DFT results

PBEsol predicts that Hf2NbNi6Ga3 (Immm) has a crystal density of 10.51 g/cm3, a mean distance to the closest neighbouring atom of 2.549 angstrom, a lattice constant a of 4.232 angstrom, a b lattice parameter of 5.959 angstrom, a lattice parameter c of 12.68 angstrom and an average distance between Nb and its 8 nearest neighbours of 2.525 angstrom.

PBEsol predicts that In<sub>3</sub>AlSb<sub>4</sub> (I-42m, no. 121) (remark: without LO-TO splitting) has a top zone-centre optical mode of 298 cm^-1.

optB86b-vdW predicts that SrAuZn<sub>3</sub> (I4mm, no. 107) has a DOS within ~0.2 eV of E<sub>F</sub> of 0.511 states/eV per atom.

PET-OMat-S (machine-learned potential) gives Zn<sub>2</sub>CuAs (Fm-3m, no. 225) (remark: without LO-TO splitting) a top zone-centre optical mode of 114 cm^-1.

HSE06 predicts that TiMo5Ge2 (P-4m2) has a DOS within ~0.2 eV of E<sub>F</sub> of 0.372 states/eV per atom.

r²SCAN predicts that CrC (Fm-3m, no. 225) has a net magnetic moment μ of 0.93 μB per atom.

PET-OMat-S (machine-learned potential) predicts that Be2Ge2PBi2As (P1) has a Voigt–Reuss–Hill shear modulus of 35.95 GPa, a VRH-averaged elastic modulus E of 88.72 GPa, a highest zone-center phonon frequency of the computed cell of 565.6 cm^-1, a mixing energy relative to Be<sub>2</sub>Ge<sub>2</sub>PAs<sub>3</sub> and Be<sub>2</sub>Ge<sub>2</sub>PBi<sub>3</sub> in the C2 structure of 11.71 meV/atom, a Poisson's ratio (Voigt–Reuss–Hill average) of 0.234 and a longitudinal wave speed c<sub>L</sub> in a polycrystal of 4.128 km/s.

r²SCAN gives Hf<sub>2</sub>InN (R-3m, no. 166) a cell volume per atom of 16.8 Å^3/atom.

HISS+SOC predicts that TaAl<sub>3</sub> (Pm-3m, no. 221) has a lowest q = 0 optical phonon frequency ν<sub>opt</sub> (minus sign if imaginary) of 205.6 cm^-1.

r²SCAN gives Pb6CdSTe6 (R3m) (+0.75% biaxial strain in the (0001) plane) a cell volume per atom of 32.8 Å^3/atom.

r2SCAN+D4 predicts that In<sub>4</sub>As<sub>3</sub>P (Pm-3m, no. 221) has an E<sub>f</sub> of -0.14 eV/atom.

rVV10 predicts that alpha-NSe (under 1 GPa) (remark: without LO-TO splitting) has a top zone-centre optical mode of 745 cm^-1.

r2SCAN+rVV10 predicts that Al<sub>2</sub>Se<sub>3</sub> (Cc, no. 9) (biaxially strained by +2% in the (001) plane, cell otherwise fixed) has a theoretical bandgap of 2.45 eV. As measured, unstrained Al2Se3 (Cc) has a band gap of 3.1 eV.

r²SCAN gives ScTlGeBr6 (P312) a cell volume per atom of 34.6 Å^3/atom.

HISS gives Ti<sub>3</sub>WIr<sub>2</sub> (P4/mmm, no. 123) a theoretical bandgap of 0.00 eV.

PBEsol predicts that LaRh2GeP (I4mm) has a lowest q = 0 optical phonon frequency ν<sub>opt</sub> (minus sign if imaginary) of 121.9 cm^-1, a basal-plane ρ<sub>e</sub>-ph at 300 K of 53.07 micro-ohm cm, a c-axis resistivity due to electron-phonon scattering at 300 K of 25.56 micro-ohm cm, a λ<sub>ep</sub> of 0.522 and an electronic mean free path at T = 300 K of 4.810 nm.

r²SCAN predicts that SrZnO<sub>2</sub> (R-3m, no. 166) (+2% biaxial strain parallel to (10-10)) has a lowest q = 0 optical phonon frequency ν<sub>opt</sub> (minus sign if imaginary) of 115.6 cm^-1, an average high-frequency dielectric constant of 3.180 and an orientationally averaged refractive index in the long-wavelength limit of 1.783.

PET-OMat-S+D3(BJ) (machine-learned potential) predicts that IBr (Cmcm, no. 63) (remark: doubtful: it relaxed to a cell whose proportions differ from the given one's by over 8%) has a lowest q = 0 optical phonon frequency ν<sub>opt</sub> (minus sign if imaginary) of 36.16 cm^-1.

r²SCAN predicts that HfSe (P-6m2, no. 187) has a cell volume per atom of 19.2 Å^3/atom.

AM05 gives Ca<sub>2</sub>MgAl<sub>3</sub> (R-3m, no. 166) a DOS within ~0.2 eV of E<sub>F</sub> of 0.560 states/eV per atom.

SOGGA predicts that Ca2IrZnC (P4/mmm) has an E<sub>f</sub> of -0.17 eV/atom.

MACE-MPA-0 (machine-learned potential) predicts that TiNb<sub>4</sub>CN<sub>4</sub> (P3m1, no. 156) has a cell volume per atom of 10.9 Å^3/atom.

HSE06 gives ZrMn<sub>4</sub>Cu (F-43m, no. 216) a DOS within ~0.4 eV of E<sub>F</sub> of 0.684 states/eV per atom.

SevenNet-l3i5+D3(BJ) (machine-learned potential) gives AgAuS (P21/m) a Voigt–Reuss–Hill shear modulus of 12.31 GPa, a VRH-averaged elastic modulus E of 33.39 GPa, a Poisson's ratio (Voigt–Reuss–Hill average) of 0.356, a longitudinal wave speed c<sub>L</sub> in a polycrystal of 2.558 km/s, a transverse wave speed c<sub>T</sub> in a polycrystalline solid of 1.210 km/s and a Debye temperature (elastic) of 144.3 K.